Computed values

monoclinic RuYPb2O6 [C2/m, monoclinic] / r2SCAN / density: 8.37 g/cm³ / energy above competing phases: 41 meV/atom / cohesive energy: 5.18 eV/atom
monoclinic Cu3O4 [P2_1/c, monoclinic] / r2SCAN+rVV10 / net moment: 0.1 μB per atom
rhombohedral Tl2SnB2O6 [R-3m, rhombohedral] / HSE06 / theoretical band gap: 4.5 eV
trigonal CrRbF3 [P3_121, trigonal] / r2SCAN+U+rVV10 / theoretical least direct gap: 1.51 eV
orthorhombic PbCa2O4 [Pbam, orthorhombic] / r2SCAN / density: 6.04 g/cm³ / energy above competing phases: -41 meV/atom / cohesive energy: 4.98 eV/atom
alpha-Ta2C / r2SCAN+rVV10 / volume: 14 Å³ per atom [expt.: volume = 13.77 Å³/atom (293 K, diffraction)]
tetragonal CuRa2NaO4 [I4/mmm, tetragonal] / r2SCAN / density: 7.30 g/cm³ / energy above competing phases: -27 meV/atom / cohesive energy: 4.30 eV/atom
orthorhombic TaKN2 [P2_12_12_1, orthorhombic] / r2SCAN+rVV10 / shear modulus: 33 GPa / Young's modulus: 83 GPa
LiBe4PSe3 [P3m1] / r2SCAN / energy of formation: -0.7 eV per atom
hexagonal NbScN2 [P6_3/mmc, hexagonal] / r2SCAN / volume: 11 Å³ per atom
NiSbF8 [C2/m] / r2SCAN+U / largest atomic moment: 1.03 μB / magnetisation: 0.09 T / lead of parallel spins over the best other order: -0.1 meV per magnetic atom
monoclinic CrBaTeO6 [Cc, monoclinic] / r2SCAN+U / volume: 15 Å³ per atom
Ag2YBiS4 [R-3m] / r2SCAN+rVV10 / theoretical band gap: 1.1 eV
orthorhombic ThCuCsSe3 [Cmcm, orthorhombic] / r2SCAN+rVV10 / volume: 30 Å³ per atom
monoclinic Ba3NS [C2/m, monoclinic] / HSE06 / theoretical band gap: 0.0 eV
Eu6N3Br2F [P-3m1] / r2SCAN+rVV10 (remark: the magnetic order is undecided) / largest atomic moment: 6.65 μB / magnetisation: 0.67 T / size of the spin polarisation at Fermi level: 24 % / lead of parallel spins over the best other order: 0.0 meV per magnetic atom
monoclinic CuBr2 [P2_1/c, monoclinic] / r2SCAN+D4 / density: 5.06 g/cm³ / energy above competing phases: 33 meV/atom [expt.: CuBr2 (C2/m): density = 4.8 g/cm³]
trigonal CoLuTeO6 [P312, trigonal] / HSE06 / energy of formation: -1.9 eV per atom
hexagonal AgPt6LuB2 [P6/mmm, hexagonal] / r2SCAN / shear modulus: 57.3 GPa / Young's modulus: 157 GPa
rhombohedral Lu2CCl2 [R-3m, rhombohedral] / r2SCAN+rVV10 / theoretical excess of a free layer's least direct gap over its band gap: 0.14 eV / depth of a free layer's highest filled level below the vacuum's: 5.85 eV / step in the vacuum level across a free layer: 0.00 eV / theoretical excess of a free layer's band gap over the crystal's: 0.03 eV / net moment of a free layer: 0 μB per nm²
Na4SnSe4 [P-421c] / r2SCAN / net moment: 0.0 μB per atom
K3GdF6 [P21/m] / r2SCAN+rVV10 / density: 4.08 g/cm³ / energy above competing phases: 50 meV/atom / cohesive energy: 4.79 eV/atom
half-Heusler PtScSb / r2SCAN / density: 9.38 g/cm³ / energy above competing phases: -271 meV/atom / cohesive energy: 5.39 eV/atom
trigonal Nb6Mn3O11 [P-3m1, trigonal] / PBE / energy of formation: -2.0 eV per atom
tetragonal CuMnTi [P4/nmm, tetragonal] / r2SCAN / density: 6.42 g/cm³ / cohesive energy: 4.02 eV/atom / states at Fermi level: 0.532 per eV per atom
monoclinic KSbO2 [C2/c, monoclinic] / HSE06 / theoretical band gap: 3.0 eV
Cr2AlC MAX phase [P63/mmc] / r2SCAN+rVV10 / volume: 11 Å³ per atom
orthorhombic CoReTa [Imma, orthorhombic] / PBE / volume: 15 Å³ per atom
CrRu2O6 [P42/mnm] / r2SCAN+U / shear modulus: 104 GPa / Young's modulus: 272 GPa
CuCdBS3 [C2221] / HSEsol / theoretical band gap: 2.6 eV
monoclinic AlLi3SiO5 [P2_1, monoclinic] / r2SCAN+D4 / density: 2.65 g/cm³ / energy above competing phases: 12 meV/atom
tetragonal CuNiYSi2 [I-4m2, tetragonal] / r2SCAN / density: 5.86 g/cm³ / energy above competing phases: 6 meV/atom / cohesive energy: 5.15 eV/atom / states at Fermi level: 0.36 per eV per atom